DFT results

SnRbH [Ama2, no. 40], in the unit cell of KSnH | DFT-HSE06 | calculated Eg^dir: 1.060 eV
ZrCuSiAs-type ZnLaAsO | DFT-r2SCAN | a-axis lattice constant: 4.090 angstrom | cell parameter along the c axis: 9.108 angstrom | mass density: 6.434 g cm⁻³ | avg. NN distance rNN: 2.469 angstrom; vs measured: a = 4.1, c = 9.07 Å
Pt2PdSb2 [R-3m, no. 166], +2% axial strain along [1-100] at fixed cross-section | DFT-PBEsol | density of states N(E) averaged over approximately EF ± 0.2 eV: 0.374 states/eV per atom | energy difference ΔE with respect to the unstrained lattice: 4.245 meV per atom | applied uniaxial stress (σ > 0 for tension): 3.386 GPa
hexagonal La2O3 [P-3m1, no. 164], under +3.6% shear between [0001] and [11-20] | DFT-r2SCAN (remark: without LO-TO splitting) | highest Γ-point phonon frequency: 445 cm^-1; vs measured: unstrained La2O3 (P-3m1): highest zone-centre phonon 408 cm⁻¹ (single crystal, Raman spectroscopy)
HfMoGe [Pnma], -1% biaxial strain in the (010) plane | DFT-r2SCAN | lowest ω_opt(Γ) (< 0 if imaginary): 88.16 cm^-1
Au4Ru2Sc3Zr3 [I4/mmm, no. 139] | DFT-PBEsol | heat of formation: -0.7 eV/atom
ScHfZnCd [P4mm], on the lattice of ScHfZnIn | HISS | calculated bandgap: 0.0 eV
CuSnAl [Ima2, no. 46] | PET-OMat-S (machine-learned potential) | heat of formation: 0.0 eV/atom
BiHBr2 [P63/mmc, no. 194] | rVV10 (remark: without LO-TO splitting) | highest Γ-point phonon frequency: 729 cm^-1
ZrRuAl2 [F-43m] | DFT-PBEsol | C44: 95.14 GPa | Voigt-Reuss-Hill Poisson ratio ν_VRH: 0.379
AuScGe [P63mc, no. 186], uniaxially strained by +1% along [11-20] | DFT (LDA) | V/N: 18 Å3/atom; vs measured: unstrained AuScGe (P63mc): volume 18.34 Å³/atom (diffraction)
Al8CuTiW2 [P312, no. 149] | DFT-HSE06 | density of states N(E) averaged over approximately EF ± 0.4 eV: 0.405 states/eV per atom
HgNaRb2F6 [Fm-3m, no. 225] | PET-MAD-S 1.6 (machine-learned potential) | shear modulus (VRH average): 17.95 GPa | E_VRH: 47.11 GPa | C11: 70.90 GPa | C12: 27.26 GPa | C44: 15.75 GPa | Voigt-Reuss-Hill Poisson ratio ν_VRH: 0.312
Ga2SeS [R3m, no. 160] | SevenNet-l3i5+D3(BJ) (machine-learned potential) (remark: without LO-TO splitting) | highest Γ-point phonon frequency: 314 cm^-1; vs measured: GaSe0.5S0.5 (alloy, layered hexagonal, P63/mmc): highest zone-centre phonon 340 cm⁻¹ (Raman spectroscopy)
TiTa2Si2C5 [P3m1, no. 156], -4.5% biaxial strain in (11-20), no Poisson relaxation | DFT-PBEsol | lowest ω_opt(Γ) (< 0 if imaginary): 32.77 cm^-1
alpha′-Ga2S3 [Cc, no. 9], uniaxially strained by -1.5% along [010] | DFT-HSE06 | calculated Eg^dir: 2.924 eV | energy difference ΔE with respect to the unstrained lattice: 0.838 meV per atom | applied uniaxial stress (σ > 0 for tension): -0.797 GPa; vs measured: unstrained Ga2S3 (α, monoclinic, Cc): optical gap 3.44 eV
In2Ga2Te5Se [Cm] | PBEsol+D3(BJ) | calculated bandgap: 0.3 eV
Bi2Se2IBr [Pm, no. 6], uniaxially strained by +1.6% along [001] | DD-r2SCANH | calculated Eg^dir: 2.500 eV
B2 AlTi [Pm-3m, no. 221] | AM05 | density of states N(E) averaged over approximately EF ± 0.2 eV: 1.170 states/eV per atom | mean carrier speed at the Fermi energy: 2.699 10⁵ m/s
Ba4MgSe5 [R-3m] | DFT-HSE06 | calculated bandgap: 2.6 eV
PbLi2GeS3Se [Cm, no. 8], +2% (010) biaxial strain | LAK | calculated Eg^dir: 2.841 eV
SnGeTe4 [P-42c, no. 112] | DFT (LDA) | calculated bandgap: 0.0 eV
Pt4Mn [I4/m, no. 87] | r2SCAN+SOC (remark: not the ground state) | density of states N(E) averaged over approximately EF ± 0.2 eV: 0.906 states/eV per atom | highest spin magnetic moment among all atomic sites: 4.074 μB | magnitude of the largest atomic orbital magnetic moment: 0.028 μB
Ge2In2STe4 [P-3m1, no. 164], in the unit cell of Sn2In2STe4 | r2SCAN+rVV10 (remark: without LO-TO splitting) | highest Γ-point phonon frequency: 188 cm^-1
PtAu3 [Pmmm] | r2SCAN-L | V/N: 17 Å3/atom
Ga2Sc3N5 [C2/m, no. 12] | r2SCAN-L | V/N: 11 Å3/atom
infinite-layer CuSrO2 [P4/mmm, no. 123] | DFT-r2SCAN | V/N: 13 Å3/atom
Zn2CdMgSe4 [P-42m, no. 111] | DFT-r2SCAN | lowest ω_opt(Γ) (< 0 if imaginary): 55.43 cm^-1 | average ε∞: 5.808 | polarization-averaged long-wavelength refractive index: 2.410
Pt5Au [P4/mmm], at 10 GPa | DFT-r2SCAN | V/N: 15 Å3/atom
SnRb2Cl6 [P-3m1, no. 164] | r2SCAN-L | me*: 0.68 m_e
YAg2NaCl6 [R-3, no. 148] | DFT-HSE06 | V/N: 27 Å3/atom
NbOFBr2 [C2] | r2SCAN+D3(BJ) | d_avg (F site to first-shell neighbours): 1.857 angstrom